Calculations on ordered Mg$_{0.25}$Hg$_{0.25}$Zn$_{0.5}$S$_{0.75}$Se$_{0.25}$ (Cm) with r²SCAN+rVV10 yield a formation energy of -0.94 eV per atom. Calculations on chalcopyrite CdSnAs$_{2}$ (I$\bar{4}$2d) with DFT-r2SCAN yield a volume of 28.4 Å³ per atom. Experimentally, unstrained CuGaO2 (Pna21) has a band gap of 1.47 eV (powder, diffuse reflectance absorption edge). With DFT-HSE06, we obtain for beta-CuGaO$_{2}$ (under biaxial strain of -1.6% in the (010) plane) a theoretical smallest direct gap of 1.110 eV, an energy relative to the unstrained cell of 2.154 meV/atom and a mean in-plane stress, positive in tension of -1.957 GPa. With DFT-PBEsol, we obtain for NbVO$_{5}$ (P4/nmm) (+2% strain applied along the [001] axis) a volume of 13.4 Å³ per atom. Calculations on ordered Ge$_{0.5}$Si$_{3.5}$C (R3m) with DFT-HSE06 (remark: doubtful: it includes the strain energy of another functional's geometry) yield a formation energy of 0.34 eV per atom. With DFT (LDA), we obtain for C12H10N2Te2 (P1) (remark: doubtful) a hole mass (harmonic mean over directions) of 6.328 m_e. With DFT-r2SCAN, we obtain for Rb$_{2}$SiH$_{6}$ (Fm$\bar{3}$m) a mean electron effective mass of 0.45 electron masses. Calculations on Ti$_{2}$WSi$_{3}$C$_{6}$ (P3m1) with PET-OMat-S (machine-learned potential) yield a shear modulus (Hill average) of 70.02 GPa, a Young's modulus (Hill average) of 186.8 GPa, an elastic constant C11 of 315.7 GPa, an elastic constant C12 of 114.1 GPa, an elastic constant C13 of 121.8 GPa and an elastic constant C33 of 338.7 GPa. With DFT-r2SCAN, we obtain for IrCo$_{2}$GeSi$_{2}$ (Amm2) (remark: doubtful) a formation energy of -0.15 eV per atom. With GAM, we obtain for MgPd$_{5}$Al$_{2}$ (I4/mmm) a volume of 15.5 Å³ per atom. With v2-sregTM, we obtain for CrPt$_{2}$Al (P4/mmm) (same cell size and shape as CrPt$_{2}$Ga) a density of states within about 0.4 eV of the Fermi level of 0.417 states/eV per atom and a largest spin moment on one atom of 3.357 μB. With rev-vdW-DF2, we obtain for Ti2S2SeTe (Cm) (at 1 GPa) a volume of 21.1 Å³ per atom. With DFT-r2SCAN, we obtain for PbB$_{2}$S$_{4}$ (I422) (remark: without LO-TO splitting) a highest zone-center phonon frequency of 780 cm⁻¹. With WC, we obtain for Fe$_{6}$GaGe (P$\bar{6}$m2) a net magnetic moment of 1.62 μB per atom. Calculations on FeCo$_{8}$ (I4/mmm) with PBEsol+DMFT yield a largest lasting moment of a d shell in the paramagnet of 1.685 μB, a largest instantaneous moment of a d shell of 2.337 μB and a mass enhancement of the quasiparticles of 2.288. With SCAN, we obtain for CdZnSSe (P63mc) a volume of 23.8 Å³ per atom. Calculations on BaLuO$_{6}$I (P312) with WC yield a volume of 16.8 Å³ per atom. Calculations on WSe$_{3}$O$_{12}$ (C2) (+2% strain along the [001] axis, no transverse cell relaxation) with DFT-r2SCAN yield a theoretical band gap of 0.26 eV. With DFT-PBEsol, we obtain for La$_{4}$GeAsTe$_{2}$ (P2/m) (under biaxial strain of +0.5% in the (010) plane) a theoretical band gap of 0.00 eV. Calculations on CrNi$_{3}$ (R$\bar{3}$m) with DFT-r2SCAN yield a density of states within about 0.4 eV of the Fermi level of 1.202 states/eV per atom, a spin polarisation near the Fermi level of 58.39 % and a largest spin moment on one atom of 2.589 μB. With DFT-r2SCAN, we obtain for Zn$_{2}$SbNi$_{3}$O$_{8}$ (R$\bar{3}$m) (remark: not the ground state) a net magnetic moment of 0.36 μB per atom. With DFT-PBEsol, we obtain for Ti$_{3}$Mo$_{5}$ (Imm2) a volume of 15.3 Å³ per atom. With r²SCAN+D3(BJ), we obtain for WRe$_{2}$S$_{2}$Se$_{4}$ (Cm) a mean distance from the Re site to its 6 nearest neighbours of 2.473 Å. Calculations on Au$_{4}$Li$_{3}$ (Immm) with DFT-r2SCAN yield a formation energy of -0.48 eV per atom.